DFT-LDA predicts that Sc substituting for Ti in 1T-TiS2 in P-3m1 (under +3% of biaxial strain in the (0001) plane, 25% Sc) has a DOS within ~0.4 eV of EF of 0.240 states/eV per atom. r2SCAN meta-GGA predicts that a free-standing 2D crystal of Ge4H (outermost H replaced by Br) has a computed direct band gap of 0.170 eV. DFT (PBEsol) predicts that the (11-20) face of rhombohedral RuIr in R-3m (film thickness 6.7 Å) has a γ_surf of 3.4 J/m^2. r2SCAN meta-GGA predicts that the (11-20) face of trigonal Ga2NP in P3m1 (film thickness 7.0 Å) (remark: doubtful: it includes the strain energy of another functional's geometry) has a γ_surf of 0.4 J/m^2. GW (G0W0@PBE) gives monoclinic W3MoS4Te2Se2 in Pm a computed energy gap of 1.1 eV. r2SCAN meta-GGA predicts that Pb_Sb in pyrite-type AuSb2 (on 1 of 16 sublattice sites) has an a-axis length of 6.741 Å, an average of the 4 shortest interatomic distances from the doping site of 2.901 Å and a change in cell volume per atom of 0.447 %. HSE06+D3(BJ) predicts that the (11-20) face of rhombohedral ordered GaP0.2As0.8 in R3m (film thickness 4.0 Å) has an electron affinity of 3.5 eV. PET-MAD-S 1.6 (machine-learned potential) predicts that neutral v_Na in tetragonal NaCuSe in P4/nmm (24-atom supercell, elemental reference states) has a ΔEf of 1.6 eV. PET-OMat-S (machine-learned potential) gives the (010) face of monoclinic InGaAlP3 in Cm (film thickness 3.9 Å) a γ_surf of 0.6 J/m^2. DFT (PBEsol) predicts that hexagonal ThHfPd6 in P63/mmc has a mean atomic volume of 17 Å³ per atom. r2SCAN meta-GGA gives neutral v_Zn (site 1 of 2) in orthorhombic ordered Mg0.25Zn0.75O in Amm2 (supercell size: 32 atoms) a total spin magnetic moment of the cell of 1.998 Bohr magnetons and a maximum atom-resolved spin moment of 0.337 Bohr magnetons. optB88-vdW gives neutral B_i in cubic YB6 in Pm-3m (supercell size: 28 atoms) a DOS within ~0.4 eV of EF of 0.102 states/eV per atom. PBE+D3(BJ) gives a free-standing 2D crystal of 3R-NbSe2 (1-layer-thick film) a DOS within ~0.2 eV of EF of 0.888 states/eV per atom. SevenNet-0+D3(BJ) (machine-learned potential) predicts that a sheet of γ-GaSe in R3m (1 layer) has a cleaving energy of 0.3 J/m^2. GFN1-xTB (tight binding) predicts that cubic B4As3N in P-43m has a mean atomic volume of 11 Å³ per atom. DFT (PBEsol) predicts that the (110) face of tetragonal Mn2ZnAl in P4/mmm (film thickness 3.8 Å) has a γ_surf of 2.0 J/m^2. DFT (PBE) predicts that the (001) face of orthorhombic PdNi in Pmmn (film thickness 16.2 Å) has a DOS within ~0.2 eV of EF of 1.690 states/eV per atom, a spin polarisation in the vicinity of the Fermi level of -79.93 % and a maximum atom-resolved spin moment of 0.876 Bohr magnetons. DFT (PBEsol) predicts that orthorhombic Al4N3P in Amm2 has a DOS within ~0.4 eV of EF of 0.066 states/eV per atom. SCC-DFTB (tight binding) predicts that neutral Ag_i in cubic Ag in Fm-3m (27-atom supercell, elemental reference states) has a ΔEf of 2.3 eV. HSE06@PBE gives Sb substituting for S (site 2 of 3) in K3Na3B2S6 in P-1 (1 in 12) a computed energy gap between occupied and unoccupied states of 1.240 eV, a total spin magnetic moment of the cell of 1 Bohr magnetons and a maximum atom-resolved spin moment of 0.274 Bohr magnetons. DFT (PBE) predicts that Co2Ni2As3P in Pmm2 has a ΔEf of -0.3 eV atom⁻¹. optB86b-vdW predicts that a free-standing 2D crystal of β-InSe in P63/mmc (1-layer-thick film) has an electron affinity of 4.5 eV. As measured, InSe (layered, R3m) has an electron affinity of 4.45 eV (few layers). PBE+D3(BJ) predicts that monoclinic SbNbSe4 in P2/m has a lowest optical phonon frequency at Γ (imaginary shown as negative) of -37.57 1/cm. rev-vdW-DF2 predicts that VSnSe4 in P2/m has a net spin moment of 0.1 μ_B/atom.